{"formula": "monoclinic Fe3CoB4", "sg": "Pm", "case": "-1.5% biaxial strain in the (001) plane", "xc": "PBE", "lattice parameter along the a axis [Å]": 3.911, "lattice constant b [Å]": 2.926, "cell length c [Å]": 5.463, "mass density [g/cm3]": 7.165, "nearest-neighbor distance averaged over all atoms [Å]": 1.942, "shortest Co nearest-neighbour distance [Å]": 2.091}
{"formula": "CoPtNi", "sg": "I4mm", "xc": "EAM (force field)", "average volume per atom [Å³/atom]": 12.0}
{"formula": "HfSnSe2S2", "case": "2D sheet, +1.6% uniaxial strain in its plane, at right angles to a shortest lattice vector, other dimensions held", "xc": "HSE06", "calculated minimum direct band gap [eV]": 1.085}
{"formula": "rhombohedral TiNbN2", "sg": "R-3m", "xc": "rev-vdW-DF2", "average volume per atom [Å³/atom]": 10.2}
{"formula": "zinc-blende gallium monoarsenide", "sg": "F-43m", "case": "-1% uniaxial strain along [001]", "xc": "MACE-MPA-0 (machine-learned potential)", "strain energy per atom [meV/atom]": 0.428, "uniaxial stress σ (positive in tension) [GPa]": -0.587}
{"formula": "cubic La3AlGe", "sg": "Pm-3m", "xc": "PET-OMat-S (machine-learned potential)", "remark": "without LO-TO splitting", "highest phonon wavenumber at q = 0 (without LO–TO splitting) [1/cm]": 201}
{"formula": "HfSnS4", "sg": "P-3m1", "xc": "optB88-vdW", "C33 [GPa]": 36.95, "C44 [GPa]": 10.27}
{"formula": "monoclinic CoNiAl2", "sg": "Pm", "xc": "PET-OMat-S (machine-learned potential)", "E_form [eV atom⁻¹]": -0.62}
{"formula": "SnPbZr2O6", "sg": "Pmm2", "xc": "MACE-MPA-0 (machine-learned potential)", "average volume per atom [Å³/atom]": 15.2}
{"formula": "orthorhombic Ga3As2Sb", "sg": "C222", "xc": "RPBE+D3", "remark": "doubtful: it includes the strain energy of another functional's geometry", "energy relative to the ordered I-4m2 structure [meV/atom]": -1.001}
{"formula": "trigonal Fe3Co2Mn", "sg": "P-3m1", "xc": "PBEsol", "magnetization M [μ_B/atom]": 2.07}
{"formula": "trigonal ordered In0.5Sc0.5N", "sg": "P3m1", "case": "-1% uniaxial strain along [1-100]", "xc": "rev-vdW-DF2", "average volume per atom [Å³/atom]": 15.2}
{"formula": "trigonal ordered W0.5Mo0.5S1.5Se0.5", "sg": "P3m1", "case": "at 1 GPa", "xc": "PBE+D3(BJ)", "lattice parameter along the a axis [Å]": 3.172, "cell length c [Å]": 12.12, "mass density [g/cm3]": 7.154, "nearest-neighbor distance averaged over all atoms [Å]": 2.422, "shortest Mo nearest-neighbour distance [Å]": 2.393, "largest Mo–ligand distance in the first coordination shell [Å]": 2.515}
{"formula": "ScIn2AlO6", "sg": "R3", "xc": "PBEsol", "remark": "doubtful", "directionally averaged hole effective mass (harmonic mean) [mₑ]": 2.193}
{"formula": "beta-K2CO3", "sg": "C2/c", "case": "+1% uniaxial strain along [010]", "xc": "r2SCAN", "strain energy per atom [meV/atom]": 0.230, "uniaxial stress σ (positive in tension) [GPa]": 0.589}
{"formula": "orthorhombic W2TeO9", "sg": "Cmmm", "xc": "PBE0@PBE", "calculated electronic band gap [eV]": 2.87}
{"formula": "tetragonal BeSeO4 (beryllium selenate)", "sg": "I-4", "xc": "MACE-MPA-0 (machine-learned potential)", "average volume per atom [Å³/atom]": 13.6}
{"formula": "trigonal ordered W0.5Mo0.5S0.5Se1.5", "sg": "P3m1", "xc": "PBE+D3(BJ)", "lattice parameter along the a axis [Å]": 3.245, "cell length c [Å]": 12.60, "mass density [g/cm3]": 7.929, "nearest-neighbor distance averaged over all atoms [Å]": 2.490, "shortest Se nearest-neighbour distance [Å]": 2.520, "largest Se–ligand distance in the first coordination shell [Å]": 2.537}
{"formula": "BeZnO2", "sg": "I-42d", "xc": "PBEsol", "E_form [eV atom⁻¹]": -2.13}
{"formula": "trigonal ordered W0.5Mo0.5SSe", "sg": "P3m1", "case": "+2.4% biaxial strain in the (0001) plane, other dimensions held", "xc": "HSE06@PBE", "calculated electronic band gap [eV]": 1.10, "experimental value": "W0.5Mo0.5SSe (alloy, P63/mmc): optical gap 1.74 eV (nanostructure, UV-Vis absorbance)"}
{"formula": "trigonal ordered In0.5Al0.5N", "sg": "P3m1", "xc": "PBE", "remark": "doubtful", "ε(0)": 11.3}
{"formula": "rhombohedral NaCrSe2", "sg": "R-3m", "xc": "PBEsol", "mass density [g/cm3]": 4.786, "nearest-neighbor distance averaged over all atoms [Å]": 2.637, "lattice parameter along the a axis [Å]": 3.719, "cell length c [Å]": 20.24, "average Se-site bond length (3 nearest neighbors) [Å]": 2.530, "experimental value": "a = 3.732, c = 20.396 Å (F5_1)"}
{"formula": "rhombohedral ordered CoGe0.25Si0.75", "sg": "R3", "xc": "SevenNet-0 (machine-learned potential)", "average volume per atom [Å³/atom]": 11.2}
{"formula": "collinsite (Ca2MgH4P2O10)", "case": "-1% biaxial strain in the (001) plane", "xc": "PBEsol", "directionally averaged hole effective mass (harmonic mean) [mₑ]": 2.801, "strain energy per atom [meV/atom]": 1.452, "average in-plane stress (tensile positive) [GPa]": -1.987}